DFT results

According to r2SCAN+rVV10, La2CoSb3 (Pnma) has a computed bandgap energy of 0.00 eV.
At the HSE06 level, MnGa2S4 (manganese gallium sulfide) (Pna2_1, no. 33) shows a computed bandgap energy of 3.24 eV. Measurements on MnGa2S4 (I-4) find a band gap of 3.75 eV (single crystal, along c, spectroscopic ellipsometry).